First-principles data

La2Zr2O7 [Fd-3m] / vdW-DF-cx / atomic volume 14.2 Å³ per atom [experimental value: volume 14.26 Å³/atom (diffraction)]
tetragonal FeRh₂In [P4/mmm], ordered, space group P4/mmm, 33% unlike pairs / DFT-PBEsol / total magnetic moment per atom 1.05 Bohr magnetons per atom
GaBN2 [P3m1] / DFT-r2SCAN / calculated direct band gap 3.644 eV
orthorhombic V₂Au₂Al₃Ga [Fmmm] / DFT-PBEsol / electronic density of states near the Fermi level (within about 0.2 eV) 0.630 states/eV per atom